{"compound": "Sc3CoBC3", "space_group": "Cm", "method": "DFT-PBE", "shortest distance from Co to its first shell of neighbours [Å]": 2.091, "longest distance from Co to its first shell of neighbours [Å]": 2.169}
{"compound": "ordered HfPtS3.5Se0.5", "space_group": "Cm", "method": "PET-OMat-S (machine-learned potential)", "lowest optical phonon at the zone centre (negative if imaginary) [cm⁻¹]": 52.65}
{"compound": "lithium zinc nitride", "space_group": "F-43m", "expt.": "a = 4.877 Å (fluorite type), density 4.61 g/cm³ (antifluorite type)", "method": "DFT-PBEsol", "lattice constant a [Å]": 4.859, "density [g/cm³]": 4.997, "mean distance to the nearest neighbour [Å]": 2.104, "shortest distance from N to its first shell of neighbours [Å]": 2.104, "longest distance from N to its first shell of neighbours [Å]": 2.104}
{"compound": "BaCaCr2O6", "space_group": "P4/mmm", "system": "-3% biaxial strain in the (001) plane", "method": "PBE+U", "remark": "not the ground state", "calculated band gap [eV]": 0.00}
{"compound": "PbSn4Te5", "space_group": "I4/mmm", "system": "+2% biaxial strain in the (100) plane", "method": "PET-MAD-S 1.6 (machine-learned potential)", "energy relative to the unstrained cell [meV/atom]": 5.458, "mean in-plane stress, positive in tension [GPa]": 1.313}
{"compound": "pre-perovskite PTO", "system": "under biaxial strain of +1% in the (001) plane", "method": "DFT-PBEsol", "mean electron effective mass [electron masses]": 1.03}
{"compound": "ordered Hf0.25Ti0.75O2", "space_group": "Cm", "system": "biaxially strained by -1.5% in the (100) plane, cell otherwise fixed", "method": "GFN1-xTB (tight binding)", "energy relative to the unstrained cell [meV/atom]": 4.588, "mean in-plane stress, positive in tension [GPa]": -4.537}
{"compound": "GaSc2N3", "space_group": "P-3m1", "method": "DFT-PBE", "elastic constant C33 [GPa]": 410.1, "elastic constant C44 [GPa]": 85.97, "Poisson's ratio (Hill average)": 0.280, "longitudinal speed of sound in a polycrystal [km/s]": 8.154, "transverse speed of sound in a polycrystal [km/s]": 4.506, "elastic Debye temperature [K]": 674.4}
{"compound": "GaIn5N6", "space_group": "P3m1", "system": "under biaxial strain of +1.5% in the (11-20) plane", "method": "PET-MAD-S 1.6 (machine-learned potential)", "volume [Å³ per atom]": 15.1}
{"compound": "InBNP", "space_group": "P-6m2", "method": "GW (G0W0 from PBE)", "calculated band gap [eV]": 0.80}
{"compound": "vacancy-ordered double perovskite Rb2WCl6", "space_group": "Fm-3m", "system": "-2% biaxial strain in the (111) plane", "expt.": "unstrained Rb2WCl6 (Fm-3m): volume 27.42 Å³/atom (293 K, diffraction)", "method": "revPBE", "volume [Å³ per atom]": 31.3}
{"compound": "SnMoTe4", "space_group": "P-6m2", "method": "DFT (LDA)", "density of states within about 0.2 eV of the Fermi level [states/eV per atom]": 0.397}
{"compound": "PbSiGe2", "space_group": "Pmm2", "method": "DFT-PBEsol", "remark": "doubtful", "density of states within about 0.2 eV of the Fermi level [states/eV per atom]": 0.082}
{"compound": "La2MoO6", "space_group": "I-42m", "method": "PBEsol+U", "remark": "doubtful", "mean electron effective mass [electron masses]": 4.09}
{"compound": "HfTa2Nb2C5", "space_group": "R-3m", "system": "under biaxial strain of -1.5% in the (0001) plane", "method": "PET-MAD-S 1.6 (machine-learned potential)", "energy relative to the unstrained cell [meV/atom]": 7.080, "mean in-plane stress, positive in tension [GPa]": -6.595}
{"compound": "La2PdNiGa4", "space_group": "Amm2", "system": "+0.5% strain applied along the [010] axis", "method": "DFT-PBEsol", "lattice constant a [Å]": 4.215, "lattice constant b [Å]": 4.253, "lattice constant c [Å]": 17.84, "density [g/cm³]": 7.495, "mean distance to the nearest neighbour [Å]": 2.630, "shortest distance from La to its first shell of neighbours [Å]": 3.203}
{"compound": "Ruddlesden–Popper Ba3Zr2O7", "system": "in the unit cell of Sr3Zr2O7", "method": "DFT-PBE", "calculated smallest direct gap [eV]": 3.188}
{"compound": "zinc-blende GaN", "space_group": "F-43m", "expt.": "Knoop hardness 1830 kgf/mm², or 17.95 GPa (zincblende); GaN (P63mc): longitudinal speed of sound 7.799 km/s (single crystal, average of measured single-crystal elastic constants), transverse speed of sound 4.444 km/s (single crystal, average of measured single-crystal elastic constants); GaN (wurtzite, P63mc): Debye temperature 600 K", "method": "MACE-MPA-0 (machine-learned potential)", "Vickers hardness (empirical estimate) [GPa]": 14.78, "longitudinal speed of sound in a polycrystal [km/s]": 6.901, "transverse speed of sound in a polycrystal [km/s]": 4.055, "elastic Debye temperature [K]": 589.8}
{"compound": "zinc-blende gallium(III) arsenide", "space_group": "F-43m", "system": "under biaxial strain of +0.75% in the (110) plane", "expt.": "unstrained GaAs (F-43m): highest zone-centre phonon 268.2 cm⁻¹ (far-infrared ellipsometry)", "method": "MACE-MPA-0 (machine-learned potential)", "remark": "without LO-TO splitting", "highest zone-center phonon frequency [cm⁻¹]": 245}
{"compound": "CsCl-type TiZn", "system": "orthorhombic Pmma input geometry", "method": "DFT-r2SCAN", "bulk modulus [GPa]": 126}
{"compound": "Zr5Ge3", "space_group": "P63/mcm", "system": "+3% strain applied along the [0001] axis", "method": "DFT-PBE", "volume [Å³ per atom]": 20.6}
{"compound": "orthorhombic silicon diselenide", "expt.": "highest zone-centre phonon 515 cm⁻¹ (bulk chain structure of edge-sharing tetrahedra, Raman)", "method": "PBE+D3(BJ)", "remark": "without LO-TO splitting", "highest zone-center phonon frequency [cm⁻¹]": 492}
{"compound": "Ge4N4OS", "space_group": "Cm", "system": "under biaxial strain of -3% in the (001) plane", "method": "MACE-MPA-0 (machine-learned potential)", "energy relative to the unstrained cell [meV/atom]": 16.64, "mean in-plane stress, positive in tension [GPa]": -6.315}
{"compound": "ordered HgS0.5Se0.5", "space_group": "Pmn21", "method": "PET-OMat-S (machine-learned potential)", "energy relative to the Cm order [meV/atom]": -0.502}